{"compound": "M'-LuTaO4", "space_group": "P2/c", "system": "+2% uniaxial strain along [010]", "method": "HSE06@PBE", "calculated Eg^dir [eV]": 6.404}
{"compound": "In2Ga2SSe3", "space_group": "P3m1, No. 156", "system": "+1.2% (0001) biaxial strain", "method": "HSE06@PBE", "calculated Eg^dir [eV]": 0.977}
{"compound": "Mg2CdZnO4", "space_group": "Cm, No. 8", "method": "r2SCANh", "calculated Eg^dir [eV]": 2.636}
{"compound": "Si2N2O", "space_group": "Cmc21", "method": "DFT (LDA)", "calculated Eg^dir [eV]": 5.117}
{"compound": "NaMgSb", "space_group": "P4/nmm, No. 129", "system": "-1.2% (001) biaxial strain", "method": "PBE+D2", "calculated Eg^dir [eV]": 1.140}
{"compound": "BiNbO4", "space_group": "Cmmm", "method": "DFT (LDA)", "calculated Eg^dir [eV]": 1.298, "observed": "BiNbO4 (P-1): band gap = 3.36 eV (powder, diffuse reflectance)"}
{"compound": "ordered Hf0.5Zr0.5O2", "space_group": "Pc, No. 7", "system": "-2.4% (001) biaxial strain", "method": "DFT-PBEsol", "calculated Eg^dir [eV]": 4.112}
{"compound": "Ge4S2SeTe", "space_group": "Pm, No. 6", "system": "+2% axial strain in the [100] direction", "method": "DFT-r2SCAN", "calculated Eg^dir [eV]": 1.022}
{"compound": "SnF2Br2", "space_group": "Cmmm, No. 65", "system": "(010) in-plane biaxial strain of +2.4%, no out-of-plane cell relaxation", "method": "r2SCAN+D3(BJ)", "calculated Eg^dir [eV]": 1.949}
{"compound": "In4YB3N8", "space_group": "P3m1", "method": "DFT-HSE06", "calculated Eg^dir [eV]": 1.147}
{"compound": "gallium(II) sulfide", "space_group": "P-6m2, No. 187", "system": "-1.5% (0001) biaxial strain", "method": "PBE+D3(BJ)", "calculated Eg^dir [eV]": 1.999, "observed": "unstrained GaS (hexagonal layered, P63/mmc): smallest direct gap = 3.1 eV"}
{"compound": "HfTiSi2O8", "space_group": "Pm, No. 6", "system": "(001) in-plane biaxial strain of -3%, no out-of-plane cell relaxation", "method": "DFT-PBE", "calculated Eg^dir [eV]": 1.819}
{"compound": "GaAl2PAs2", "space_group": "P3m1", "system": "+2.25% biaxial strain in the (0001) plane, other dimensions held", "method": "GW (G₀W₀@PBE)", "calculated Eg^dir [eV]": 1.374}
{"compound": "GaAlSb2", "space_group": "R3m", "method": "HSE06@PBE", "calculated Eg^dir [eV]": 0.626}
{"compound": "InGaTe2", "space_group": "I222", "method": "HSEsol", "remark": "doubtful: the k-points may have missed a band edge, or a crossing of bands", "calculated Eg^dir [eV]": 0.478}
{"compound": "orthorhombic tridymite (silica)", "space_group": "C222_1, No. 20", "system": "-1% (001) biaxial strain", "method": "PBE+D3(BJ)", "calculated Eg^dir [eV]": 5.901, "observed": "unstrained SiO2 (P42/mnm): optical gap = 8.75 eV (single crystal, 290 K, optical absorption threshold)"}